Computed values

Experiment gives Mn3Si (Fm-3m) a volume of 11.71 Å³/atom (diffraction). Within DFT-r2SCAN, Mn3Si (space group Fm-3m) is found to have a volume of 11 Å³ per atom. KBa6In2O6 (space group I4/mmm) was studied in DFT-PBEsol, where its theoretical band gap equals 0.0 eV. Within derived from AMSET without the carriers' screening of phonons (r2SCAN's bands fitted to HSE06's, with spin-orbit coupling), and from the phonons' Boltzmann equation (r2SCAN), CuZnAuSiTe4 (space group I-4) (temperature: 600, bands: hse06, carriers: holes, doping: 19) is found to have a peak figure of merit with holes at 600 K for the lattice scaled from 300 K of 1.13. Rb2ZnGaAs2Br (space group I-4m2, tetragonal) was studied in DFT-r2SCAN, where its volume equals 28 Å³ per atom.